Simulation summary

* klockmannite CuSe in P63/mmc, at 9 GPa: PBEsol volume 17.7 Å³/atom [experimental value: CuSe (P63/mmc) at ambient pressure: volume 19.31 Å³/atom (diffraction)]
* ordered HTa0.5Nb0.5O3 in R3, rhombohedral: PBEsol electron effective mass 0.59 m_e
* WSO6 in P4mm, tetragonal: PW91 volume 12.9 Å³/atom
* AlGaMgO4 in R3m, rhombohedral: PBEsol static dielectric constant 12.8
* PdSe (palladium(II) selenide) in P6_3/mmc, hexagonal, uniaxial strain ε = +2% along [0001]: PBEsol volume 18.0 Å³/atom [experimental value: unstrained PdSe (P42/mbc): volume 19.50 Å³/atom (153 K, diffraction)]
* Ag2Co3 in R-3m: PBEsol magnetic moment 1.00 μB/atom
* LaZnSbS in P4/nmm: r2SCAN volume 25.6 Å³/atom
* ScHf5 in P-62m, hexagonal, pressure: 2 GPa: r2SCAN density of states within about 0.2 eV of the Fermi level 0.600 states/eV per atom
* Li2ZrWO6 in R3: HSEsol computed smallest direct gap 4.496 eV
* PbSiGe2 in P-4m2, tetragonal: PBEsol lowest optical phonon at the zone centre (negative if imaginary) 48.52 cm⁻¹
* B2 nickel monoaluminide in Pm-3m, cubic: SevenNet-l3i5 (machine-learned potential) bulk modulus 163 GPa [experimental value: bulk modulus 158 GPa]
* Pd9In2Sn in P-3m1, trigonal, in the unit cell of Ag9In2Sn: LDA (VWN) (remark: doubtful) density of states within about 0.4 eV of the Fermi level 0.663 states/eV per atom
* ordered Ta0.2Nb0.8N in P-6m2, hexagonal: PET-OMat-S (machine-learned potential) lowest optical phonon at the zone centre (negative if imaginary) 94.74 cm⁻¹
* ordered W0.5Mo0.5N in Imm2, orthorhombic, uniaxial strain ε = +1.2% along [010]: PBEsol density of states within about 0.4 eV of the Fermi level 0.551 states/eV per atom
* ordered In0.5Al0.5N in P3m1, trigonal, pressure: 20 GPa: PBE computed smallest direct gap 1.249 eV [experimental value: In0.5Al0.5N (alloy, wurtzite, P63mc): optical gap 2.56 eV (film, sputtered on sapphire, degenerate n-type 10^20-10^21 cm-3, Burstein-Moss shifted)]
* Li2MgZrO4 in I-4m2, tetragonal: rigid-ion Morse (force field) lowest optical phonon at the zone centre (negative if imaginary) -154.7 cm⁻¹